{"formula": "K₃Li₃Bi₂", "sg": "P-6m2", "xc": "DFT (r2SCAN)", "density [g/cm3]": 3.361, "mean nearest-neighbor separation [Å]": 3.229, "unit-cell edge length a [Å]": 5.614, "length of lattice vector c [Å]": 10.06, "average first-shell bond length around the Li site [Å]": 3.438}
{"formula": "PbSiSb₂", "sg": "R3m", "xc": "rev-vdW-DF2", "electronic DOS in a window of about ±0.2 eV centered on the Fermi energy [states/eV per atom]": 0.300, "⟨v_F⟩ [10⁵ m/s]": 5.116}
{"formula": "SnGeP₂", "sg": "I-42d", "xc": "PET-OMAD-S (machine-learned potential)", "atomic volume [Å³ per atom]": 22}
{"formula": "K4BePAs", "sg": "R3m", "case": "+1.12% shear strain between [1-100] and [0001]", "xc": "GLLB-SC", "remark": "doubtful", "orientationally averaged effective hole mass (harmonic average) [mₑ]": 3.582}
{"formula": "CsNaF₂", "sg": "R-3m", "case": "+1% biaxial strain parallel to (0001)", "xc": "revPBE", "calculated band-gap energy [eV]": 5.4}
{"formula": "LiMg₆MnO₈", "sg": "P4/mmm", "case": "+2% biaxial strain parallel to (100)", "xc": "rev-vdW-DF2", "remark": "doubtful: the average over energy may be far from the value at the Fermi level itself, and can even change the other way", "spin polarization around the Fermi energy [%]": 45.77}
{"formula": "Y₂Sc₄InN₇", "sg": "I4mm", "case": "[100]–[001] shear strain: +1.5%", "xc": "MACE-MPA-0+D3(BJ) (machine-learned potential)", "elastic strain energy [meV atom⁻¹]": 1.222, "τ_shear [GPa]": 2.091}
{"formula": "GeBiInTe₄", "sg": "I-4m2", "case": "P = 4 GPa", "xc": "MACE-MPA-0 (machine-learned potential)", "atomic volume [Å³ per atom]": 30}
{"formula": "Si₄C₃Ge", "sg": "P3m1", "xc": "DFT (LDA)", "electronic DOS in a window of about ±0.2 eV centered on the Fermi energy [states/eV per atom]": 0.218}
{"formula": "CsYGa4H4", "sg": "P2/m", "xc": "PET-OMat-S (machine-learned potential)", "K_0 [GPa]": 37}
{"formula": "Mo₆PtAl", "sg": "Pm-3", "xc": "PET-OMAD-S (machine-learned potential)", "E_form [eV per atom]": -0.2}
{"formula": "CaCH₂S₃Cl", "sg": "C2/m", "xc": "DFT-PBEsol", "average first-shell bond length around the S site [Å]": 1.527}
{"formula": "BaFe₂Al₉", "sg": "P6/mmm", "observed": "band gap = 0 eV (hexagonal BaFe2Al9 type, metallic, no gap)", "xc": "DFT-PBE", "calculated band-gap energy [eV]": 0.0}
{"formula": "BaSrO₂₀", "sg": "P422", "case": "+1% [110] uniaxial strain", "xc": "PBE+D3(BJ)", "atomic volume [Å³ per atom]": 14}
{"formula": "MgSn₅O₆", "sg": "Cm", "xc": "r²SCAN+rVV10", "orientationally averaged effective hole mass (harmonic average) [mₑ]": 0.817}
{"formula": "beta-caesium chloride", "observed": "CsCl (Pm-3m): band gap = 8.4 eV (approximate, exciton absorption not clearly separated, optical absorption)", "xc": "DFT (r2SCAN)", "calculated lowest direct band-gap energy E_dir [eV]": 5.497}